Calculated properties

According to GFN1-xTB (tight binding), wurtzite InN [P63mc, #186] (remark: without LO-TO splitting) has a highest phonon wavenumber at q = 0 (without LO–TO splitting) of 432 1/cm. In experiments on InN (F-43m), the highest zone-centre phonon is 457 cm⁻¹ (film, Raman scattering). According to GGA-PBEsol, Cd2HgSe3 [Cc, #9] (under biaxial strain of -0.75% in the (001) plane) (remark: without LO-TO splitting) has a highest phonon wavenumber at q = 0 (without LO–TO splitting) of 192 1/cm. At the r²SCAN level, In4BAs4Sb [R3m, #160] (remark: without LO-TO splitting) shows a highest phonon wavenumber at q = 0 (without LO–TO splitting) of 598 1/cm. At the GGA-PBEsol level, Nb4Mo3Pt [Pmmm, #47] (under biaxial strain of +3% in the (001) plane) (remark: without LO-TO splitting) shows a highest phonon wavenumber at q = 0 (without LO–TO splitting) of 247 1/cm. According to MACE-MPA-0 (machine-learned potential), LaPdGeO [P4/nmm, #129] (remark: doubtful: it relaxed to a cell whose proportions differ from the given one's by over 8%; without LO-TO splitting) has a highest phonon wavenumber at q = 0 (without LO–TO splitting) of 371 1/cm. At the GGA-PBEsol level, LaYV2O8 [I-4m2] (at 6 GPa) (remark: without LO-TO splitting) shows a highest phonon wavenumber at q = 0 (without LO–TO splitting) of 927 1/cm. At the GGA-PBEsol level, Hf2PbSiO8 [Cmm2, #35] (remark: without LO-TO splitting) shows a highest phonon wavenumber at q = 0 (without LO–TO splitting) of 782 1/cm. According to HSE06, cubic BaFeO3 (under 6 GPa) (remark: without LO-TO splitting) has a highest phonon wavenumber at q = 0 (without LO–TO splitting) of 474 1/cm. At the SevenNet-l3i5 (machine-learned potential) level, L12 Fe3Ge (under biaxial strain of -0.8% in the (001) plane) (remark: without LO-TO splitting) shows a highest phonon wavenumber at q = 0 (without LO–TO splitting) of 199 1/cm. At the PBEsol+D3(BJ) level, SrAl2S4 [I422, #97] ((110) biaxial strain, ε∥ = +1.6%, ε⊥ = 0) (remark: without LO-TO splitting) shows a highest phonon wavenumber at q = 0 (without LO–TO splitting) of 508 1/cm. According to PET-OMat-S (machine-learned potential), Ti3SeS [Cmcm, #63] (at the lattice parameters of Zr3SeS) (remark: without LO-TO splitting) has a highest phonon wavenumber at q = 0 (without LO–TO splitting) of 363 1/cm. According to r²SCAN, scheelite-type HfSiO4 (under biaxial strain of +1.2% in the (110) plane) (remark: without LO-TO splitting) has a highest phonon wavenumber at q = 0 (without LO–TO splitting) of 894 1/cm. As measured, unstrained HfSiO4 (I41/amd) has a highest zone-centre phonon of 1018 cm⁻¹ (Raman spectroscopy). According to PET-OMAD-S (machine-learned potential), AuGaS2 [Cc] (remark: without LO-TO splitting) has a highest phonon wavenumber at q = 0 (without LO–TO splitting) of 393 1/cm. At the MACE-MPA-0 (machine-learned potential) level, La3Y3Zn3Mg2Al [Imm2, #44] (remark: without LO-TO splitting) shows a highest phonon wavenumber at q = 0 (without LO–TO splitting) of 211 1/cm. At the r²SCAN level, cubic CdTe (uniaxial [110] strain of -1.6%) (remark: without LO-TO splitting) shows a highest phonon wavenumber at q = 0 (without LO–TO splitting) of 138 1/cm. Experimentally, unstrained CdTe (F-43m) has a highest zone-centre phonon of 141 cm⁻¹ (Raman scattering). At the PET-MAD-S 1.6 (machine-learned potential) level, ordered Si0.125Ge0.875 [P-4m2, #115] (remark: without LO-TO splitting) shows a highest phonon wavenumber at q = 0 (without LO–TO splitting) of 383 1/cm.